DFT results

## cubic CdTe
DFT (PBEsol) results
computed direct gap E_g,dir: 0.645 eV
observed: band gap 1.43 eV (zincblende, 298 K)

## WC-type NbN in P-6m2, No. 187
revPBE results
ΔH_f: -1.22 eV per atom
observed: NbN (hexagonal): formation enthalpy -56.8 kcal/mol

## ordered SnS1.25Se0.25Te0.5 in Cm, No. 8, +3% isotropic strain within the (010) plane
PET-OMAD-S (machine-learned potential) results
average volume per atom: 26.4 Å^3/atom

## KYPb2O6 in I-42m, No. 121
MACE-MPA-0+D3(BJ) (machine-learned potential) results
average volume per atom: 14.6 Å^3/atom

## ordered In0.75Ga0.25Te0.5Se0.5 in P3m1, No. 156
PBE+D3(BJ) results
lattice constant a: 4.115 Å
unit cell dimension c: 16.89 Å
crystallographic density D_x: 5.545 g/cm3
nearest-neighbor distance averaged over all atoms: 2.696 Å
minimum first-shell distance around In: 2.626 Å
longest In bond length in the first coordination shell: 2.817 Å

## LiBS2 in P3m1, No. 156, ε_[0001] = +1%, uniaxial
rev-vdW-DF2 results
average electron effective mass: 0.41 m0

## W2CoAl5 in P4/mmm, No. 123, ε_[100] = +0.5%, uniaxial
LAK results
DOS within ~0.2 eV of E_F: 0.261 states/eV per atom
near-E_F spin polarization: -63.00 %
max. atomic spin moment m_s: 1.842 μ_B

## cubic CdZrO3
r2SCAN meta-GGA results
ΔH_f: -2.42 eV per atom

## Zr4Al3 in P6/mmm, No. 191
PW91 results
computed VBM–CBM gap: 0.00 eV
observed: band gap 0 eV (metallic, no gap)

## ordered Ta0.5Nb0.5P in Pmm2, No. 25
DFT (PBE) results
remark: doubtful
Fermi-surface average of v_F: 3.407 10⁵ m/s

## Ba3PdMnO6 in R-3c
r2SCAN meta-GGA results
max. atomic spin moment m_s: 4.490 μ_B

## 15R-SiC
HSE06 hybrid DFT results
computed direct gap E_g,dir: 4.312 eV
observed: SiC (3C, F-43m): smallest direct gap 6.0 eV (298 K)

## VTaC2 in R-3m, No. 166
SevenNet-0 (machine-learned potential) results
average volume per atom: 10.2 Å^3/atom

## FePtPdNi in Pmmm, No. 47, -1.5% isotropic strain within the (010) plane
EAM (force field) results
average volume per atom: 12.7 Å^3/atom

## Sr3SO6, sheet
DFT (PBEsol) results
average electron effective mass: 0.62 m0

## TaSiC2 in P63mc
DFT (PBEsol) results
average volume per atom: 12.2 Å^3/atom

## EuMn2Sb2 in P3m1, No. 156, external pressure of 6 GPa
PET-OMat-S (machine-learned potential) results
average volume per atom: 21.7 Å^3/atom
observed: EuMn2Sb2 (P-3m1) at ambient pressure: volume 27.71 Å³/atom (diffraction)

## ordered MoS0.25Se1.75 in Pm, No. 6, +1.5% isotropic strain within the (001) plane
GFN1-xTB (tight binding) results
remark: doubtful: it relaxed to a cell whose proportions differ from the given one's by over 8%
average electron effective mass: 0.95 m0

## Fe5NiO8 in R-3m, No. 166, +1.5% isotropic strain within the (10-10) plane
CHGNet 0.3.0 (machine-learned potential) results
remark: not the ground state
average volume per atom: 11.3 Å^3/atom

## zinc-blende GaN in F-43m, +0.75% uniaxial strain along [001]
r²SCAN+D3(BJ) results
computed VBM–CBM gap: 2.17 eV
observed: unstrained GaN (zincblende, F-43m): band gap 3.24 eV (300 K, direct)

## LuScO2I2 in P4mm, No. 99, at the lattice parameters of LuScO2Br2
PBE+D3(BJ) results
nearest-neighbor distance averaged over all atoms: 2.446 Å
first-shell ⟨d⟩ at the I site: 3.417 Å

## ordered Si0.5Sn0.5 in C2/c, No. 15, -1% isotropic strain within the (001) plane
DFT (PBE) results
lowest zone-center optical phonon frequency (negative if imaginary): 56.03 1/cm

## wurtzite BeTe in P63mc, No. 186
MACE-MPA-0+D3(BJ) (machine-learned potential) results
ΔH_f: -0.29 eV per atom

## TiS2, sheet
DFT (PBE) results
average in-plane Young's modulus Y_2D: 70.30 N/m

## Sr2TiSnO6 in Fm-3m, No. 225, +2% (001) biaxial strain, out-of-plane dimension fixed
DFT (PBEsol) results
E_strained − E_unstrained: 11.67 meV/atom
average of the two in-plane principal stresses (tension taken as positive): 7.408 GPa

## RbYTiO4 in I4mm, No. 107
DFT (PBEsol) results
average volume per atom: 15.6 Å^3/atom

## MgLu2O4 in I4/mmm, No. 139, external pressure of 3 GPa
DFT (PBE) results
remark: doubtful
lowest zone-center optical phonon frequency (negative if imaginary): -169.1 1/cm

## YVSe2Te2 in P-6m2
PBE+D3(BJ) results
remark: not the ground state
DOS within ~0.2 eV of E_F: 0.714 states/eV per atom
near-E_F spin polarization: 18.56 %
max. atomic spin moment m_s: 1.465 μ_B

## GeSi2O6 in C222, No. 21, -0.8% isotropic strain within the (001) plane
HSE06@PBE results
computed VBM–CBM gap: 6.60 eV

## MgZnO2 in R-3m, -0.8% biaxial strain in the (0001) plane
DFT (PBE) results
remark: without LO-TO splitting
maximum zone-center phonon frequency (no LO-TO splitting): 529 1/cm

## SiGe in P21/m
DFT (PBEsol) results
hole effective mass (harmonic mean over directions): 0.144 m0

## CoSb6Te2 in P-62m, No. 189, external pressure of 4 GPa
DFT-LDA results
computed VBM–CBM gap: 0.00 eV